When Sc2InAlN4 in P4/mmm is calculated with GW (G0W0 from PBE), the calculated minimum direct band gap is 1.865 eV.

We ran HSE06@PBE on Mo₂SeTe₃ in P3m1 and found that its calculated minimum direct band gap is 1.446 eV.

We ran GFN1-xTB (tight binding) on a two-dimensional (2D) nanosheet of MoWSe₄ (biaxially strained in plane by +1.2%) and found that its calculated minimum direct band gap is 1.492 eV.

When B3 AgBr ((001) plane strained biaxially by +1.5%) is calculated with HSE06@PBE, the calculated minimum direct band gap is 2.384 eV. Measurements on unstrained AgBr (phase not stated) find a smallest direct gap of 4.44 eV (4.2 K, exciton peak plus binding energy, optical absorption).

When tetragonal ZrO₂ (+3% (001) biaxial strain, out-of-plane dimension fixed) is calculated with PBE0@PBE, the calculated minimum direct band gap is 6.408 eV. Experiment gives ZrO2 (tetragonal, P42/nmc) a smallest direct gap of 5.87 eV (film, nanostructure, 5 nm layers in Al2O3 nanolaminate, Al2O3 absorption subtracted, optical transmission and reflection).

We ran HSEsol on MoInCsS₄ in F4̄3m and found that its calculated minimum direct band gap is 1.844 eV.

When Ta₂O₅ in I4/mmm (pressure: 2 GPa) is calculated with HSE06@PBE, the calculated minimum direct band gap is 3.498 eV. When Ta2O5 (Amm2) at ambient pressure is measured, the band gap is 4.0 eV (powder, diffuse reflectance).

When InSc₄N₅ in R3̄m is calculated with PBEsol, the calculated minimum direct band gap is 1.331 eV.

When SnGe₃Te₄ in Cm is calculated with HSE06@PBE, the calculated minimum direct band gap is 0.383 eV.

We ran PBE0 on CuAgO in Cmcm and found that its calculated minimum direct band gap is 3.298 eV.

We ran HSE06@PBE on a two-dimensional (2D) nanosheet of CaH₄ZnO₄ (biaxially strained in plane by +1%) and found that its calculated minimum direct band gap is 4.722 eV.

We ran HSE06@PBE on YLaO₃ in P3m1 (pressure: 10 GPa) and found that its calculated minimum direct band gap is 6.176 eV.

We ran PBE on TiSiC₂ in P6₃mc (using the HfSiC₂ cell parameters) and found that its calculated minimum direct band gap is 1.270 eV.

We ran PBE0@PBE on InAlPAs in Pmm2 (-3% biaxial strain in the (001) plane) and found that its calculated minimum direct band gap is 2.335 eV.

We ran LAK on AlGaN₂ in P3m1 ((101̄0) plane strained biaxially by +0.5%) and found that its calculated minimum direct band gap is 3.384 eV.

When Au₂Na₄SbAs in Amm2 ((100) plane strained biaxially by +1.5%) is calculated with PBE, the calculated minimum direct band gap is 0.364 eV.

We ran PBE on ZnS in P6₃mc (P = 12 GPa, initial structure: wurtzite) and found that its calculated minimum direct band gap is 3.024 eV. In experiments on ZnS (2H, P63mc) at ambient pressure, the band gap is 3.91 eV (2 K, gap at Gamma).

We ran PBEsol on SnZrBa₂O₆ in Fm3̄m (pressure: 1.5 GPa) and found that its calculated minimum direct band gap is 4.290 eV. In experiments on BaZr0.5Sn0.5O3 (alloy, Pm-3m) at ambient pressure, the band gap is 4.2 eV (UV-vis diffuse reflectance at room temperature).

We ran HSE06 on TiZrSr₂O₆ in P4mm (using the Ba₂ZrTiO₆ cell parameters) and found that its calculated minimum direct band gap is 4.157 eV.

We ran GW (G0W0 from PBE) on YAlO₃ in P3m1 ((0001) plane strained biaxially by -1%) and found that its calculated minimum direct band gap is 4.831 eV.

When a sheet of MgSnS2 (+4% uniaxial strain along a shortest lattice vector, other dimensions held) is calculated with r²SCAN, the calculated minimum direct band gap is 2.013 eV.

When Ti₃Sr₂BaO₉ in P4/mmm (+1.6% (001) biaxial strain, out-of-plane dimension fixed) is calculated with GLLB-SC, the calculated minimum direct band gap is 3.945 eV.

We ran HSE06 on layered alpha-AlLiO₂ (+2.4% (0001) biaxial strain, out-of-plane dimension fixed) and found that its calculated minimum direct band gap is 7.730 eV.

When Zn7HgS8 in P3m1 is calculated with HSE06@PBE, the calculated minimum direct band gap is 2.627 eV.

We ran PBEsol on a sheet of CdI2 (+1% biaxial strain in its plane) and found that its calculated minimum direct band gap is 2.659 eV.

We ran PBE on InAlO3 in R3c (on the lattice of InGaO3) and found that its calculated minimum direct band gap is 1.907 eV.

When SnHf₂Ba₃O₉ in Pmmm (using the Ba₃Ti₂SnO₉ cell parameters) is calculated with HSE06, the calculated minimum direct band gap is 4.940 eV.

When orthorhombic tridymite (SiO₂) in C222₁ (-1.5% [010] uniaxial strain) is calculated with PBE, the calculated minimum direct band gap is 5.565 eV. In the lab, unstrained SiO2 (P42/mnm) shows an optical gap of 8.75 eV (single crystal, 290 K, optical absorption threshold).

When HfSi₃O₈ in C2 is calculated with r²SCAN, the calculated minimum direct band gap is 5.771 eV.

We ran HSE06 on In2PAs in P-4m2 (+2.25% shear strain between [001] and [100]) (remark: doubtful: the step to a band edge, which was taken from another method's bands, may not hold here) and found that its calculated minimum direct band gap is 0.644 eV.

When CdZnGeSiO₆ in R3 (ε = +3% along [0001], all other strain components zero) is calculated with HSE06@PBE, the calculated minimum direct band gap is 4.189 eV.

We ran LDA on ZrHf₃O₈ in Pmm2 and found that its calculated minimum direct band gap is 4.441 eV.